How well do first-principles methods describe SbOF (Pnma)?

Volume: calculated: PBE 18.87 Å³/atom; r²SCAN+rVV10 14.39 Å³/atom; r2SCAN 19.15 Å³/atom | measured: 16.62 Å³/atom (diffraction)